According to TM, 211 MAX phase AlV2C (-1.5% biaxial strain in (11-20), no Poisson relaxation) has a density of states within about 0.2 eV of the Fermi level of 0.529 states/eV per atom, an energy relative to the unstrained cell of 7.820 meV/atom and a mean in-plane stress, positive in tension of -7.614 GPa.
According to PET-OMAD-S (machine-learned potential), RhScLiSb (F-43m, No. 216) has a lowest optical phonon at the zone centre (negative if imaginary) of 150.9 cm⁻¹, a mean lattice thermal conductivity at 300 K of 6.959 W/(m K) and a mean lattice thermal conductivity at 300 K with a single isotope of each element of 6.995 W/(m K).
According to r2SCAN+D3(BJ)-ATM, Ba2C2Te (C2/m, No. 12) has an energy of formation of -0.9 eV/atom.
At the r2SCAN+D4 level, Lu2Ba2O5 (P4/mmm, No. 123) (+3% isotropic strain within the (001) plane) shows an energy relative to the unstrained cell of 22.97 meV/atom and a mean in-plane stress, positive in tension of 7.008 GPa.
According to DFT-LDA, HP1-SiS2 (P21/c, No. 14) (P = 2 GPa) has a volume of 20 Å³/atom. As measured, SiS2 (I-42d) at ambient pressure has a volume of 21.34 Å³/atom (diffraction).
According to BLYP, LiTlSSe (I212121) has a hole mass (harmonic mean over directions) of 0.438 m_e.
At the rMS-RPBEl level, ScMnCuPt (F-43m) shows a volume of 16 Å³/atom.
According to HSE12s, GaCuPdIr (F-43m, No. 216) (remark: without LO-TO splitting) has a top optical phonon of 217 cm-1.
According to rVV10, Hf2SnS3Se3 (P3m1) has a calculated smallest direct gap of 0.916 eV.
According to r2SCAN+rVV10, TiRuCu4 (F-43m) has a volume of 12 Å³/atom.
At the DFT (PBEsol) level, VWHfN3 (Imm2, No. 44) shows a density of states within about 0.2 eV of the Fermi level of 0.462 states/eV per atom.
At the PET-OMat-S (machine-learned potential) level, Al2RhNi (R3m, No. 160) shows an energy of formation of -0.3 eV/atom.
At the HSE06 hybrid DFT level, Ti2Ba3S7 (I4/mmm, No. 139) (P = 1 GPa) shows a volume of 24 Å³/atom.
According to HSE06 hybrid DFT, Pt2FeMg (P4/mmm, No. 123) has a volume of 15 Å³/atom.
According to HSE06 hybrid DFT, Zn2Be3S5 (R3m, No. 160) has a calculated band gap of 3.6 eV.
At the r2SCAN meta-GGA level, Zn3YP3 (P63/mmc, No. 194) shows a volume of 19 Å³/atom.
At the DFT (PBEsol) level, HfGeS (P4/nmm) shows a density of states within about 0.2 eV of the Fermi level of 0.150 states/eV per atom, a shear modulus (Hill average) of 90.02 GPa, a Young's modulus (Hill average) of 222.2 GPa, an elastic constant C11 of 244.4 GPa, an elastic constant C12 of 90.63 GPa and an elastic constant C13 of 77.17 GPa.
At the r2SCAN meta-GGA level, Sn4Ca4SrBa3 (Pm, No. 6) shows a volume of 37 Å³/atom.
According to r2SCAN meta-GGA, ZnCaOS (P63mc, No. 186) (-0.75% uniaxial strain parallel to [11-20]) has a lattice constant a of 3.749 Å, a lattice constant c of 11.36 Å, a density of 3.704 g/cm³, a mean distance to the nearest neighbour of 2.104 Å, a shortest distance from O to its first shell of neighbours of 1.897 Å and a longest distance from O to its first shell of neighbours of 1.897 Å. Experiment gives unstrained ZnCaOS (hexagonal, P63mc) a = 3.757 Å and a density of 3.66 g/cm³ (calculated from lattice parameters).
At the PET-OMat-S (machine-learned potential) level, MoW3N4 (P3m1, No. 156) (remark: without LO-TO splitting) shows a top optical phonon of 709 cm-1.
At the DFT-LDA level, Au2RbCs3P2 (Pm, No. 6) shows a hole mass (harmonic mean over directions) of 0.882 m_e.
According to MACE-MPA-0 (machine-learned potential), Ga2RhZn3 (Immm, No. 71) has an energy of formation of -0.2 eV/atom.
At the r2SCAN meta-GGA level, ScY2CdN (P4/mmm, No. 123) shows a resistivity times mean free path, ρλ (along c) of 25.41 10⁻¹⁶ Ω m².
At the PET-OMat-S (machine-learned potential) level, RhCrHf2 (P4/mmm, No. 123) (remark: without LO-TO splitting) shows a top optical phonon of 229 cm-1.
According to DFT-LDA, Cu2PbO3 (Cmmm, No. 65) (remark: doubtful: it includes the strain energy of another functional's geometry) has an energy of formation of -0.8 eV/atom.
According to SevenNet-0 (machine-learned potential), ScNi2Si2 (I4/mmm) has an energy of formation of -0.8 eV/atom.
According to r2SCAN meta-GGA, BiNbHf2 (P4/mmm, No. 123) (in the unit cell of Hf2NbSb) has a mean distance to the nearest neighbour of 2.989 Å and a mean distance from the Bi site to its 10 nearest neighbours of 3.060 Å.
At the HSE06 hybrid DFT level, SnAlBa (P-6m2, No. 187) shows a volume of 32 Å³/atom.
According to DFT (PBEsol), InAu (P4/nmm, No. 129) has a volume of 21 Å³/atom.
At the M08-SO level, Al2BP2As (I-4m2, No. 119) ([100] axis strained by +2%, remaining dimensions unchanged) shows a calculated smallest direct gap of 3.748 eV.
At the AM05 level, Zn3Cd2Te5 (I-4m2, No. 119) (remark: without LO-TO splitting) shows a top optical phonon of 196 cm-1.
At the SCAN+rVV10 level, MgAgYLa (P4mm, No. 99) shows a density of states within about 0.2 eV of the Fermi level of 0.891 states/eV per atom and a mean Fermi velocity of 2.884 10⁵ m/s.